We ran PBEsol on CrSi (P213) and found that its a is 4.556 Å, its D_calc is 5.625 g/cm³, its mean nearest-neighbour (NN) spacing is 2.291 Å and its minimum distance between any two atoms is 2.291 Å. Experimentally, it has a = 4.629 Å (cubic B20, X-ray diffraction) and a density of 5.22 g/cm³ (B20).
We ran PBEsol on FeSi-type AuBe (remark: doubtful: the average over energy may be far from the value at the Fermi level itself, and can even change the other way) and found that its density of states N(E) averaged over approximately EF ± 0.4 eV is 0.209 states/eV per atom.
When a (110)-oriented Cu₃Zn surface (Pmmm) (slab thickness = 6.3 Å) is calculated with PBEsol (remark: doubtful), the density of states N(E) averaged over approximately EF ± 0.2 eV is 0.296 states/eV per atom.
We ran HSEsol on Al₃GaN₂P₂ (Pm) (remark: doubtful: it includes the strain energy of another functional's geometry) and found that its formation energy referenced to the Pmn21 phases of Ga₂NP and Al₂NP is 34.52 meV/atom.
We ran PBEsol on a (11-20)-oriented ordered InAs₀.₈Sb₀.₂ surface (R3m) (slab thickness = 6.6 Å) and found that its surface formation energy is 0.53 J/m2.
We ran r2SCAN on the (10-10) surface of α-Ta2C (P-3m1) (5.4 Å film) and found that its surface formation energy is 3.74 J/m2.
We ran SevenNet-l3i5 (machine-learned potential) on TiNiSi4 (R-3m) and found that its lowest zone-center optical phonon frequency (negative if imaginary) is 137.8 1/cm.
We ran r2SCAN+D3(BJ) on the (110) surface of rock-salt BaO (Fm-3m) (11.9 Å film) and found that its electron affinity is 0.76 eV. In the lab, BaO (Fm-3m) shows an electron affinity of 1 eV.
We ran PBE+D3 on NaCl-type cesium fluoride and found that its atomic volume is 27.4 Å³ per atom. Measurements on it find a volume of 27.11 Å³/atom (diffraction).
We ran PBE+D3(BJ) on a neutral native S interstitial in CdZnSSe (P3m1) (simulation box of 36 atoms) and found that its calculated maximum bandgap in the neighbourhood of the Fermi energy is 0.743 eV and its calculated energy gap between occupied and unoccupied states is 0.743 eV. As measured, Cd0.5Zn0.5S0.5Se0.5 (wurtzite, P63mc) has a band gap of 2.45 eV (film, 300 K, optical transmission).
When a two-dimensional (2D) nanosheet of TaWS₄ (Cm) (1 layer thick) is calculated with optB88-vdW, the density of states N(E) averaged over approximately EF ± 0.2 eV is 0.429 states/eV per atom.
When a (100)-oriented AgCu₂Al₃ surface (C2) (slab thickness = 9.1 Å) is calculated with PBEsol (remark: doubtful), the density of states N(E) averaged over approximately EF ± 0.2 eV is 0.353 states/eV per atom.